Task: estimate the rev-vdW-DF2 result for Bi7SbS12 (No. 6).
Answer: atomic volume 24.9 Å3/atom

Q: What does DFT-PBEsol give for vanadium chromium antimonide (V3Cr3Sb2) (No. 155) (at 5 GPa)?
A: The atomic volume is 13.5 Å3/atom.

Q: What does DFT-HSE06 give for lanthanum cobalt lithium carbide (La2CoLiC) (No. 123)?
A: The atomic volume is 20.8 Å3/atom.

Q: What does r2SCAN+rVV10 give for molybdenum vanadium telluride (MoVTe4) (No. 164) (+1% (0001) biaxial strain)?
A: The atomic volume is 26.4 Å3/atom.

Task: estimate the PET-OMAD-S (machine-learned potential) result for BaNa2GeSSe3 (No. 36).
Answer: atomic volume 25.8 Å3/atom

Task: estimate the PET-OMat-S (machine-learned potential) result for Nd2CuO4 (I4/mmm) (at 1.5 GPa).
Answer: atomic volume 13.7 Å3/atom
Experimentally, Nd2CuO4 (I4/mmm) at ambient pressure has a volume of 13.53 Å³/atom (diffraction).

Task: estimate the DFT-HSE06 result for HgCdZn2TeSe3 (Pm).
Answer: atomic volume 27.6 Å3/atom

Task: estimate the r2SCAN+rVV10 result for Ti2NiZn5 (I4/mmm).
Answer: atomic volume 13.7 Å3/atom

Q: What does r2SCAN+D3(BJ)-ATM give for C10H10Cl2HgN6O2 (No. 2)?
A: The atomic volume is 11.0 Å3/atom.
Measurements on C10H10Cl2HgN6O2 (P-1) find a volume of 11.54 Å³/atom (298 K, diffraction).

Q: What does DFT-HSE06 give for tetragonal strontium titanium trioxide (at 3 GPa)?
A: The atomic volume is 11.7 Å3/atom.
Experiment gives SrTiO3 (I4/mcm) at ambient pressure a volume of 11.84 Å³/atom (diffraction).

Task: estimate the rev-vdW-DF2 result for tin chromium telluride (Sn2CrTe6) (No. 12).
Answer: atomic volume 29.6 Å3/atom

Q: What does DFT-PBEsol give for Ti2SiGeO8 (I-4m2)?
A: The atomic volume is 10.1 Å3/atom.

Q: What does DFT-PBEsol give for barium palladium rhodium germanide (BaPdRhGe2) (No. 22) (F222-type ordering)?
A: The atomic volume is 21.0 Å3/atom.

Q: What does DFT-PBEsol give for In2Ga3As2Sb3 (No. 160) (+0.8% (0001) biaxial strain)?
A: The atomic volume is 28.8 Å3/atom.

Task: estimate the DFT-HSE06 result for lead cadmium tin selenide (PbCdSn2Se4) (No. 10).
Answer: atomic volume 26.7 Å3/atom

Q: What does DFT-PBEsol give for InGa6As5Bi2 (No. 44) (+0.75% (001) biaxial strain)?
A: The atomic volume is 26.0 Å3/atom.

Task: estimate the MACE-MPA-0 (machine-learned potential) result for intermetallic AgAu2Pb (No. 36) (-1.5% (100) biaxial strain).
Answer: atomic volume 21.9 Å3/atom

Task: estimate the DFT-PBEsol result for rhodium germanide (Rh5Ge) (No. 12) (at 9 GPa).
Answer: atomic volume 13.2 Å3/atom

Q: What does DFT-PBEsol give for Na2ZnBr2I2 (No. 1)?
A: The atomic volume is 36.2 Å3/atom.

Task: estimate the DFT (LDA) result for gallium telluride (Ga3Te4) (No. 12).
Answer: atomic volume 27.3 Å3/atom

Task: estimate the DFT-HSE06 result for intermetallic Ni8AuInSn2 (No. 156).
Answer: atomic volume 13.4 Å3/atom

Task: estimate the SevenNet-l3i5 (machine-learned potential) result for intermetallic RuCoNiAl3 (No. 164) (ordered P-3m1 structure with 0% unlike-atom pairs).
Answer: atomic volume 12.4 Å3/atom

Q: What does SevenNet-l3i5 (machine-learned potential) give for intermetallic Rh8Fe (No. 139) (at 4 GPa)?
A: The atomic volume is 13.7 Å3/atom.

Q: What does DFT-PBEsol give for In5N4Sb (R3m)?
A: The atomic volume is 18.4 Å3/atom.

Task: estimate the DFT-r2SCAN result for Au2Ga2S3Te (No. 5).
Answer: atomic volume 23.5 Å3/atom

Q: What does r2SCAN+rVV10 give for Hf3Mo2Se9Te (No. 156)?
A: The atomic volume is 23.7 Å3/atom.

Q: What does GFN1-xTB (tight binding) give for Ge3SnC4 (No. 6)?
A: The atomic volume is 13.6 Å3/atom.

Task: estimate the DFT-r2SCAN result for lithium iridium tin oxide (LiIrSn2O6) (No. 146).
Answer: atomic volume 11.3 Å3/atom

Task: estimate the PET-MAD-S 1.6 (machine-learned potential) result for intermetallic ScWMo4 (No. 12) (ε_[001] = -1%, uniaxial).
Answer: atomic volume 16.3 Å3/atom

Task: estimate the PET-OMat-S (machine-learned potential) result for chalcopyrite cadmium germanium diarsenide (-1.2% (100) biaxial strain).
Answer: atomic volume 26.1 Å3/atom

Q: What does rVV10 give for C9H5N (No. 2) (at 1.5 GPa)?
A: The atomic volume is 9.8 Å3/atom.
In experiments on C9H5N (P-1) at ambient pressure, the volume is 11.28 Å³/atom (120 K, diffraction).

Task: estimate the PET-OMat-S (machine-learned potential) result for vanadium titanium zirconium nitride (V2TiZr2N5) (No. 160) (ε_[0001] = +0.75%, uniaxial).
Answer: atomic volume 10.4 Å3/atom